Computed values

[r2SCAN+rVV10] Cr3TeBr6F in P3m1, No. 156: largest atomic moment = 2.78 μB, magnetisation = 0.38 T, lead of parallel spins over the best other order = 3 meV per magnetic atom
[r2SCAN] CaEu(CO3)2 in Pmn2_1, No. 31 (remark: the magnetic order is undecided): largest atomic moment = 6.77 μB, magnetisation = 0.68 T, lead of parallel spins over the best other order = 0.0 meV per magnetic atom
[r2SCAN+rVV10] technetium(III) bromide in R-3c, No. 167: formation energy = -0.43 eV/atom
[r2SCAN+D4] AsOF3 in Imm2: computed band gap = 3.53 eV
[r2SCAN] zinc-blende ZnSe in F-43m, No. 216: volume = 22.7 Å³/atom [experiment: volume = 22.76 Å³/atom (diffraction)]
[r2SCAN+rVV10] TlAg2AlS4 in I-4, No. 82: bulk modulus = 64 GPa
[r2SCAN] Re6Ni7B6 in R-3m, No. 166: volume = 11.2 Å³/atom
[r2SCAN+rVV10] SrLa2Se4 in I-42d, No. 122: density = 5.97 g/cm³, energy above competing phases = -17 meV/atom, cohesive energy = 5.41 eV/atom
[r2SCAN] TlSiTe2 in Pbam: density = 5.81 g/cm³, cohesive energy = 3.03 eV/atom
[r2SCAN+U+rVV10] MoBr2Cl in Fddd: formation energy = -1.03 eV/atom
[r2SCAN] MgP4 in P21/c: volume = 19.7 Å³/atom [experiment: volume = 19.46 Å³/atom (diffraction)]
[r2SCAN+rVV10] Se2S10 in Pnnm, No. 58: density = 2.50 g/cm³, energy above competing phases = 28 meV/atom, cohesive energy = 2.99 eV/atom
[PBE] Sc2AuSi2 in I4/mmm, No. 139: formation energy = -0.23 eV/atom
[r2SCAN] Na2Zn6O7 in P-6, No. 174: computed least direct gap = 1.47 eV
[r2SCAN] CsCuSe4 in P2_1, No. 4: computed least direct gap = 1.11 eV
[r2SCAN] NaBeP in P4/nmm, No. 129: electronic permittivity by r2SCAN = 6.64
[r2SCAN+U+rVV10] KVCl3 in P6_3/mmc, No. 194: density = 2.68 g/cm³, energy above competing phases = 11 meV/atom
[G0W0 with the Bethe-Salpeter equation (from r2SCAN)] K2HfS3 in C2/m, No. 12 (remark: estimated for the indirect exciton, with the direct one at 3.62 eV): computed optical gap by G0W0 and the Bethe-Salpeter equation = 3.52 eV
[r2SCAN] vanadyl molybdate in Cc, No. 9: computed least direct gap = 0.44 eV [experiment: VMoO5 (P4/n): band gap = 1.6 eV (photoacoustic spectroscopy)]
[r2SCAN] quadruple perovskite CaCu3Mn4O12: formation energy = -1.81 eV/atom
[r2SCAN+rVV10] Ta2VS6 in Cm, No. 8: volume = 19.2 Å³/atom
[r2SCAN+U] Ba2FeZrO6 in R-3m, No. 166: magnetic moment = 0.40 μB/atom
[r2SCAN] EuSO4·H2O in P1, No. 1: formation energy = -1.89 eV/atom
[r2SCAN] triclinic cerium ultraphosphate: volume = 13.7 Å³/atom [experiment: volume = 13.53 Å³/atom (diffraction)]
[r2SCAN] Fe5Co2P in I4/mmm, No. 139: volume = 11.4 Å³/atom
[HSE06] Lu4Cd3O9 in C2/m, No. 12: computed band gap = 3.66 eV
[r2SCAN+U+rVV10] vanadium(IV) bromide in P-43m, No. 215: density = 3.67 g/cm³, energy above competing phases = 78 meV/atom
[r2SCAN+rVV10] Cs2In3Br9 in P-3m1, No. 164: volume = 33.2 Å³/atom
[r2SCAN] double perovskite NaPr2IrO6 (remark: 4f moments left out): magnetic moment = 0.00 μB/atom
[r2SCAN] LaBiCu2Se4 in P3m1: magnetic moment = 0.00 μB/atom
[r2SCAN+rVV10] Na3LuI6 in C2: volume = 36.7 Å³/atom
[r2SCAN] NaTa3BS4 in Pm: volume = 18.4 Å³/atom